Computed values

LaAuCu2 (space group R3m, #160)
functional: DFT (PBEsol)
elastic Debye temperature: 217.8 K

cubic BaTiO3
functional: AM05
volume: 13 Å³/atom
measured: volume 12.86 Å³/atom (diffraction)

InSb (space group I41/amd, #141)
functional: vdW-DF-cx
remark: doubtful
mean Fermi velocity: 10.75 10⁵ m/s

Ta4CN (space group I-4m2, #119)
functional: DFT (PBEsol)
resistivity times mean free path, ρλ (in the basal plane): 8.912 10⁻¹⁶ Ω m²
resistivity times mean free path, ρλ (along c): 25.57 10⁻¹⁶ Ω m²
Poisson's ratio (Hill average): 0.349
longitudinal speed of sound in a polycrystal: 4.715 km/s
transverse speed of sound in a polycrystal: 2.270 km/s
elastic Debye temperature: 319.7 K